Crystal	Space group	Case	Method	Remark	Result	observed
Hf2TlC	P63/mmc	-	r²SCAN	-	B$_0$ 138 GPa	-
La$_3$AsS$_3$	P2$_1$3, No. 198	-	r²SCAN	-	density 5.59 g/cm^3; signed distance to the hull of all other phases (positive above) 1 meV/atom; cohesive energy per atom 5.68 eV atom⁻¹	-
Ba$_{24}$Hf$_5$VO$_{36}$	P$\bar{1}$, No. 2	-	HSE	-	calculated band-gap energy 3.00 eV	-
Ba$_{15}$PbCu$_{32}$O$_{32}$	I$\bar{4}$m2, No. 119	-	HSE	-	enthalpy of formation -1.37 eV atom⁻¹	-
(001) W$_3$Al$_2$GeSi$_3$ surface	C2, No. 5	-	r²SCAN	-	vacuum work function 4.35 eV	-
SrMnO$_2$I	Cmcm, No. 63	-	a search for hops corrected in HSE06 (with a learned potential, which alone relaxed some or all structures)	here with no correction for the supercell's size	V_O hopping barrier E$_{mig}$ for the easiest percolating pathway at the HSE06 level 1.55 eV	-
(110) CsCl-type ruthenium monosilicide surface	Pm$\bar{3}$m, No. 221	-	PET-MAD	-	MLIP molecular adsorption energy of H$_2$ (MLIP-relaxed structures) -0.47 eV	-
HfTe$_2$ (hafnium(IV) telluride)	Fd$\bar{3}$m, No. 227	-	r²SCAN	-	magnetic moment 0.00 Bohr magnetons per atom	-
CaNbN2	R-3m	-	GGA-PBEsol	-	magnetic moment 0.00 Bohr magnetons per atom	-
Ag$_2$CdSiTeSe$_3$	P1, No. 1	-	HSE	-	calculated minimum direct band gap 1.76 eV; calculated band gap including spin-orbit coupling 1.63 eV	-
L12 Mg$_3$In	Pm$\bar{3}$m, No. 221	-	derived from VASP (r²SCAN), and from the RPA on the lowest face (on RPBE's orbitals, with r²SCAN's relaxation)	-	Gb/γ$_s$ with b the interatomic spacing and γ$_s$ from the RPA 10.9	-
BiAsO$_4$ (bismuth orthoarsenate)	I4$_1$/a, No. 88	-	the study of doping limits (r²SCAN+rVV10, against HSE06's band edges)	-	n-type doping limit below the CBM 0.92 eV; lowest Fermi level attainable by p-type doping, referenced to the VBM 1.07 eV	-
(105) Y$_5$Sb$_4$Se surface	Immm, No. 71	-	RPBE	on (105), next to Sb and Y	dissociative adsorption barrier of gas-phase N$_2$ (RPBE) 2.90 eV; RPBE dissociative adsorption energy of N$_2$ (adjacent fragments) 0.91 eV	-
Ta$_8$Pd$_{40}$Au$_{16}$N	P4mm, No. 99	no spin	r²SCAN	-	enthalpy of formation -0.28 eV atom⁻¹	-
cubic barium titanium oxide	-	no spin	r²SCAN	-	atomic volume 12.7 A^3/atom	BaTiO3 (Pm-3m): volume 13.14 Å³/atom (298 K, diffraction)
MgZr$_3$C$_2$	P6$_3$/mmc, No. 194	-	r²SCAN	-	B$_0$ 114 GPa	-
(100) Mg$_4$TeSe$_2$S surface	Pmn2$_1$, No. 31	-	r²SCAN	-	surface energy σ 0.49 J/m^2	-
(103) tetragonal inverse spinel magnesium orthostannate surface	-	-	r²SCAN	may be polar	surface energy σ 1.73 J/m^2	-
Fe$_4$GeAs$_3$	Pm, No. 6	-	r²SCAN	-	density 7.74 g/cm^3; signed distance to the hull of all other phases (positive above) 59 meV/atom; cohesive energy per atom 3.94 eV atom⁻¹; DOS at the Fermi level 0.49 per eV per atom	-
Mn2Cr3O12	P21/c	-	r²SCAN+U	-	maximum local magnetic moment 3.23 Bohr magnetons; magnetisation μ$_{0M}$ 0.00 T; energy change from FM to the most stable non-FM ordering -4 meV per magnetic atom	-
Cu2CdSiSeS3	Cm	-	r²SCAN+rVV10	-	area fraction of the dominant facet family in the Wulff shape 25 %	-
GdSbTe$_3$	R3m, No. 160	-	HSE	-	calculated band-gap energy 1.10 eV	-
HfGeTe	P4/nmm	-	r²SCAN	-	modulus of rigidity 33 GPa; Young modulus 78 GPa	-
alpha-P4S4	C2/c	-	r²SCAN+rVV10	-	magnetic moment 0.00 Bohr magnetons per atom	-
ordered Cd$_{0.25}$Zn$_{0.75}$Te	R3m, No. 160	-	r²SCAN+rVV10	-	magnetic moment 0.00 Bohr magnetons per atom	-
Hf$_2$TiC$_3$	P$\bar{3}$m1, No. 164	Cl in an interstitial position	r²SCAN	-	change in total cell magnetisation on addition of one chlorine atom 0.00 Bohr magnetons	-
(101) AgMgInSe$_3$ surface	C222$_1$, No. 20	-	r²SCAN+rVV10	-	surface energy σ 0.52 J/m^2	-
Y$_3$BiO$_6$	R$\bar{3}$, No. 148	Pd substitutional on Y	r²SCAN, against HSE06's band edges	-	donor ionisation energy (E$_C$ − E$_D$) 2.73 eV	-
CaMgZnN2	P3m1	-	HSE	-	calculated band-gap energy 2.39 eV	CaMgZnN2 (alloy, P-3m1): band gap 2.45 eV (300 K, band-to-band photoluminescence peak)
YAu$_2$Si$_2$	I4/mmm, No. 139	-	GGA-PBEsol	-	modulus of rigidity 50 GPa; Young modulus 132 GPa	-
Ba$_2$As	P$\bar{3}$m1, No. 164	-	r²SCAN	-	density 3.58 g/cm^3; signed distance to the hull of all other phases (positive above) 36 meV/atom; cohesive energy per atom 3.40 eV atom⁻¹; DOS at the Fermi level 0.47 per eV per atom	-
Ag$_2$Ga$_2$TeS$_3$	C2, No. 5	-	HSE06 with spin-orbit coupling	-	difference between the direct and fundamental band gaps (HSE06+SOC) 0.00 eV; HSE06 energy gap without minus with spin-orbit interaction 0.05 eV	-